Q: What does DFT-PBEsol give for the (110) surface of Ir4ZnAlB4 (C2/m) (5.7 Å film)?
A: The work function is 4.76 eV.

Q: What does DFT (LDA) give for a substitutional Ge impurity at the Ga site (site 1 of 4) in ordered Ga0.5Al0.5P (P1, No. 1) (1 in 8)?
A: The substitution energy is 1.46 eV.

Q: What does DFT-PBE give for Fe2Co2PtNi(1 1 0) surface (P4/mmm, No. 123) (4.1 Å film)?
A: The surface energy is 1.87 J/m2.

Task: estimate the DFT-PBEsol result for IrCoCdSi(1 1 0) surface (P4mm, No. 99) (4.0 Å film).
Answer: density of states within about 0.2 eV of the Fermi level 1.166 states/eV per atom, spin polarisation near the Fermi level -45.17 % and largest spin moment on one atom 1.331 μB

Q: What does DFT (r2SCAN) give for the neutral vanadium vacancy in Cu3Au-type VPt3 (32-atom cell, Pt-rich) (remark: doubtful: it includes the strain energy of another functional's geometry)?
A: The defect formation energy is 0.04 eV.

Task: estimate the rev-vdW-DF2 result for PtNiGe2(1 0 0) surface (Pmn2_1, No. 31) (7.2 Å film).
Answer: density of states within about 0.4 eV of the Fermi level 0.520 states/eV per atom

Q: What does DFT (LDA) give for a substitutional Nb impurity at the Si site in stishovite (silicon(IV) oxide) (1 in 8)?
A: The lattice constant a is 4.239 Å, the lattice constant c is 2.746 Å, the mean distance from the doped site to its 6 nearest neighbours is 1.966 Å and the change in volume per atom is 6.525 %.

In experiments on Ag3Sn (Pmmn), the volume is 18.49 Å³/atom (diffraction).
Task: estimate the DFT-PBEsol result for ε-Ag3Sn (Pmmn).
Answer: volume 18.2 Å³/atom

Q: What does DFT-PBEsol give for a sheet of InS?
A: The ionization energy is 5.77 eV.

Task: estimate the DFT-PBE result for the neutral Ba vacancy (site 2 of 2) in Ba3SnTi2O9 (Cmm2, No. 35) (30-atom cell) (remark: doubtful).
Answer: net spin moment of the cell 0.004 μB

Task: estimate the DFT-PBEsol result for a neutral Bi vacancy in rhombohedral AgBiSe2 (R-3m) (28-atom cell).
Answer: mean outward shift of the defect site's first shell of neighbours 0.212 Å and largest shift of a host atom 0.256 Å

Task: estimate the DFT-PBEsol result for IrCu5(1 0 0) surface (C2/m, No. 12) (18.8 Å film).
Answer: surface energy 1.78 J/m2